## Cu2H2OS [No. 6], uniaxial strain ∥ [010]: -2.4%
HSE06 results
theoretical band gap: 1.40 eV

## BiNbTe4 [No. 11], P = 3 GPa
PBE+D3(BJ) results
theoretical band gap: 0.00 eV

## CsCu2Cl3 [No. 63], -0.8% biaxial strain parallel to (001)
PBEsol results
theoretical band gap: 1.91 eV
experimental value: CsCu2Cl3 (Cmcm): optical gap 4.33 eV (film, 90 K, optical absorption)

## CuAu-ordered Al0.5Ga0.5N [No. 115], +1% biaxial strain parallel to (001)
HSE06@PBE results
theoretical band gap: 4.12 eV